KH3Se2O6 in Pbcn, #60 by rVV10 => length of lattice vector a 15.985 angstrom, lattice constant b 6.195 angstrom, c lattice constant 6.327 angstrom
chalcopyrite AgAlSe2 by HSE06+D3 => length of lattice vector a 5.928 angstrom, c lattice constant 10.773 angstrom [measured: a = 5.968 Å]
InPS4 in I-4, #82 by SCAN => length of lattice vector a 5.733 angstrom, c lattice constant 9.007 angstrom [measured: a = 5.6, c = 9.02 Å (structure determination)]
titanium bromide TiBr2 in P-3m1, #164 by r²SCANh => length of lattice vector a 3.876 angstrom, c lattice constant 6.507 angstrom [measured: a = 3.629, c = 6.492 Å (CdI2 type)]
YVO4 in I41/amd by vdW-DF-cx => length of lattice vector a 7.120 angstrom, c lattice constant 6.265 angstrom [measured: a = 7.119, c = 6.29 Å (single crystal, 300 K)]
LuCoC2 in Amm2 by RPBE => length of lattice vector a 3.493 angstrom, lattice constant b 4.501 angstrom, c lattice constant 5.983 angstrom [measured: a = 3.421, b = 4.488, c = 5.989 Å (295 K, powder X-ray diffraction, on the paper's own axes)]
delafossite CuCrO2 by B3LYP => length of lattice vector a 3.017 angstrom, c lattice constant 17.160 angstrom [measured: a = 2.973, c = 17.086 Å (delafossite 3R, ceramic, 300 K, hexagonal setting, powder XRD)]
barium zinc vanadium oxide Ba2ZnV2O8 in P21/c, #14 by hybrid DFT (HSE06) => length of lattice vector a 7.991 angstrom, lattice constant b 16.242 angstrom, c lattice constant 6.156 angstrom, β angle 90.36 deg
zircon (ZrSiO4) by DFT-PBE => length of lattice vector a 6.679 angstrom, c lattice constant 6.024 angstrom [measured: a = 6.607, c = 6.009 Å (zircon, natural, slightly radiation-damaged, R200 size fraction, X-ray powder diffraction)]
K2EuGeSe5 in P21/c, #14 by BLYP (remark: it relaxed far from the starting structure) => length of lattice vector a 12.151 angstrom, lattice constant b 10.435 angstrom, c lattice constant 9.277 angstrom, β angle 90.10 deg
KEuSiS4 in P21, #4 by DFT-PBE => length of lattice vector a 6.625 angstrom, lattice constant b 6.705 angstrom, c lattice constant 8.766 angstrom
Na3MoO4Cl in P4/nmm, #129 by hybrid DFT (HSE06) => length of lattice vector a 7.514 angstrom, c lattice constant 5.354 angstrom [measured: a = 7.494, c = 5.341 Å (296 K, diffraction)]
fluorite CdF2 by DFT (r2SCAN) => length of lattice vector a 5.388 angstrom [measured: a = 5.39 Å (cF12)]
barium gadolinium indium selenide Ba2GdInSe5 in Cmc21, #36 by revPBE+D3 => length of lattice vector a 4.264 angstrom, lattice constant b 18.590 angstrom, c lattice constant 13.195 angstrom [measured: a = 4.269, b = 18.79, c = 13.269 Å (153 K, diffraction, on the paper's own axes)]
Ce-Sn compound CeSn3 in Pm-3m, #221 by DFT-PBE => length of lattice vector a 4.724 angstrom [measured: a = 4.722 Å (ordered Cu3Au type)]
rhombohedral BiI3 in R-3, #148 by DFT-PBE => length of lattice vector a 7.837 angstrom, c lattice constant 23.378 angstrom [measured: a = 7.525, c = 20.72 Å (rhombohedral layered, hexagonal setting, X-ray diffraction)]
gallium vanadium sulfide GaV4S8 in F-43m, #216 by r²SCAN+D3 => length of lattice vector a 9.634 angstrom [measured: a = 9.661 Å (300 K, X-ray powder diffraction)]
buetschliite (K2Ca(CO3)2) by MS2 => length of lattice vector a 5.379 angstrom, c lattice constant 18.162 angstrom [measured: a = 5.387, c = 18.16 Å (diffraction)]
SbSBr in Pnma, #62 by BEEF-vdW => length of lattice vector a 8.798 angstrom, lattice constant b 4.038 angstrom, c lattice constant 10.347 angstrom [measured: a = 8.2, b = 3.95, c = 9.7 Å (diffraction, on the paper's own axes)]
HgCr2Se4 in Fd-3m by LAK => length of lattice vector a 11.008 angstrom [measured: a = 10.753 Å (cubic)]
vacancy-ordered double perovskite Rb2TeBr6 in Fm-3m, #225 by optB86b-vdW => length of lattice vector a 10.725 angstrom [measured: a = 10.774 Å (synchrotron powder X-ray diffraction)]
L21 Pd2TiIn by vdW-DF2 => length of lattice vector a 6.631 angstrom [measured: a = 6.365 Å]
LiInS2 in Pna21 by SCAN => length of lattice vector a 6.913 angstrom, lattice constant b 8.061 angstrom, c lattice constant 6.513 angstrom [measured: a = 6.887, b = 8.05, c = 6.474 Å (diffraction, on the paper's own axes)]
α-CdSO4 in Pmn21, #31 by DFT (LDA) => length of lattice vector a 6.465 angstrom, lattice constant b 4.622 angstrom, c lattice constant 4.658 angstrom [measured: a = 6.558, b = 4.698, c = 4.719 Å (diffraction, on the paper's own axes)]
tantalum chloride TaCl5 in C2/m, #12 by MS2 => length of lattice vector a 19.387 angstrom, lattice constant b 18.320 angstrom, c lattice constant 6.193 angstrom, β angle 90.67 deg
lanthanum zirconium oxide La2Zr2O7 in Fd-3m, #227 by hybrid DFT (HSE06) => length of lattice vector a 10.783 angstrom [measured: a = 10.793 Å (298 K)]
β-Ga2Se3 in Cc, #9 by PBE+D3 => length of lattice vector a 6.681 angstrom, lattice constant b 11.662 angstrom, c lattice constant 6.665 angstrom, β angle 108.90 deg [measured: a = 6.661, b = 11.652, c = 6.649 Å (X-ray powder diffraction, on the paper's own axes)]
terbium boride TbB4 in P4/mbm, #127 by optB88-vdW => length of lattice vector a 7.112 angstrom, c lattice constant 4.033 angstrom [measured: a = 7.119, c = 4.029 Å (tetragonal)]
antifluorite Na2Se in Fm-3m, #225 by B3LYP => length of lattice vector a 6.848 angstrom [measured: a = 6.82 Å (CaF2 type)]
CaC2-type LuC2 in I4/mmm, #139 by RPBE => length of lattice vector a 3.613 angstrom, c lattice constant 6.080 angstrom [measured: a = 3.563, c = 5.964 Å (CaC2 type, 297 K, neutron diffraction)]
Bi2MnTe4 in R-3m by DFT (r2SCAN) => length of lattice vector a 4.337 angstrom, c lattice constant 42.743 angstrom [measured: a = 4.334, c = 40.91 Å (diffraction)]
ytterbium titanium oxide Yb2Ti2O7 in Fd-3m, #227 by MS2 => length of lattice vector a 10.026 angstrom [measured: a = 10.034 Å (293 K, diffraction)]